First-principles data

At the LDA level, LaHfRh₂ in P4/mmm shows a density of states within about 0.2 eV of the Fermi level of 0.796 states/eV per atom and a mean Fermi velocity of 3.314 10⁵ m/s.
At the r2SCAN+D3(BJ) level, RbAlTe₂ in C2/c (on the lattice of CsAlTe2) shows a lowest optical phonon at the zone centre (negative if imaginary) of 16.98 cm⁻¹, a mean electronic relative permittivity of 4.319 and a long-wavelength refractive index (mean over directions) of 2.078.
According to PBEsol, ScPdCoIn in F4̄3m has an elastic Debye temperature of 323.7 K.
According to r²SCAN, Ti3Zn2In in P4/mmm has a volume of 16.4 Å³ per atom.
According to MS-PBEl, Cd2HfO4 in C2/m has a volume of 14.2 Å³ per atom.
According to PBEsol, CsCl-type cobalt monosilicide in Pm3̄m (-2.25% biaxial strain in the (001) plane) has a density of states within about 0.2 eV of the Fermi level of 0.614 states/eV per atom, a mean Fermi velocity of 3.647 10⁵ m/s, a spin polarisation near the Fermi level of -24.97 %, a largest spin moment on one atom of 0.460 μB, an energy relative to the unstrained cell of -5.154 meV/atom and a mean in-plane stress, positive in tension of 0.817 GPa.
According to HSE06+BSE, SnSi₃O₈ in C2/m (on the lattice of GeSi3O8) has a refractive index at 589 nm with excitons of 1.814.
According to r2SCAN+rVV10, Al4NiZn3 in P4/mmm has a density of states within about 0.2 eV of the Fermi level of 0.358 states/eV per atom.
At the MS2 level, Zr₂TiAu in P4/mmm (+0.8% biaxial strain in the (100) plane) shows a calculated band gap of 0.00 eV.
According to PET-MAD-S 1.6 (machine-learned potential), Sc₄AuIn₃ in P4/mmm (remark: without LO-TO splitting) has a highest zone-center phonon of 240 cm⁻¹.
According to LDA, gallium orthovanadate in Cmcm has a hole mass (harmonic mean over directions) of 1.728 m_e.
At the HSE06 level, K₂NaLiCu₄Se₄ in C2/m shows a volume of 21.4 Å³ per atom.
According to HSE03, CaLaGaSi in Amm2 has a density of states within about 0.2 eV of the Fermi level of 0.352 states/eV per atom and a mean Fermi velocity of 3.712 10⁵ m/s.
At the PET-OMAD-S (machine-learned potential) level, CaHfPt2Al in I-4m2 (remark: without LO-TO splitting) shows a highest zone-center phonon of 296 cm⁻¹.
According to PET-OMAD-S (machine-learned potential), BaCaZn2Pb2 in P-3m1 (remark: without LO-TO splitting) has a highest zone-center phonon of 180 cm⁻¹.
At the MACE-MPA-0+D3(BJ) (machine-learned potential) level, chalcopyrite CdSnAs2 in I-42d (+1.6% biaxial strain in the (110) plane) (remark: without LO-TO splitting) shows a highest zone-center phonon of 214 cm⁻¹.
At the r2SCAN+rVV10 level, SnTeS₄ in P2/m shows a calculated band gap of 0.87 eV.
According to PBEsol, InAl₂P₂As in P3m1 (+1.5% biaxial strain in the (10-10) plane) has a volume of 23.3 Å³ per atom.
According to TPSS, dizirconium silicide in P6̄2m has a density of states within about 0.2 eV of the Fermi level of 0.728 states/eV per atom.
According to r²SCAN, bismuth indate in Pmc2₁ has a highest zone-centre vibration of the computed cell of 641.0 cm⁻¹.
According to LDA, CsTl₂BiF₆ in R3 has a calculated smallest direct gap of 4.109 eV.
At the r2SCAN+SOC level, Al₃BAs₃Sb in P3m1 shows a volume of 22.2 Å³ per atom.
At the r²SCAN level, LiInTe2 in P-3m1 (-0.75% uniaxial strain along [11-20]) shows an energy relative to the unstrained cell of 0.264 meV/atom and a uniaxial stress, positive in tension of -0.418 GPa.
At the PBEsol level, quartz (silicon(IV) oxide) in P3₂21 shows a volume of 12.8 Å³ per atom. As measured, it has a volume of 12.57 Å³/atom (diffraction).
According to PBEsol+DMFT, Ni₂AuSn₂ in P3m1 (at 3 GPa) has a largest lasting moment of a d shell in the paramagnet of 0.058 μB, a largest instantaneous moment of a d shell of 0.952 μB and a mass enhancement of the quasiparticles of 1.204.
According to LDA, Na₂Li₂CaP₂ in R3̄m (-2.4% uniaxial strain along [1-100]) has a volume of 18.2 Å³ per atom.
According to AM05, L12 Ni₃In (+1.2% uniaxial strain along [001]) has a magnetic moment of 0.18 μB per atom.
At the PBEsol level, Y₂Fe₂Ga in Immm shows a density of states within about 0.2 eV of the Fermi level of 0.915 states/eV per atom, a spin polarisation near the Fermi level of -14.68 %, a shear modulus (Hill average) of 37.26 GPa, a Young's modulus (Hill average) of 98.98 GPa, a largest spin moment on one atom of 1.120 μB and a Poisson's ratio (Hill average) of 0.328.
According to BEEF-vdW, MgGa₂GeN₄ in I4̄2m (-0.5% uniaxial strain along [001]) has a volume of 12.0 Å³ per atom.
At the HSE06 level, AuCuHgSiS₄ in I4̄ shows a calculated band gap of 1.20 eV.
According to PET-OMAD-S (machine-learned potential), SnGe3O8 in Cmmm (remark: without LO-TO splitting) has a highest zone-center phonon of 796 cm⁻¹.
At the HSE06 level, NaMgZnBO3Br2 in R3 shows a lowest optical phonon at the zone centre (negative if imaginary) of 37.24 cm⁻¹.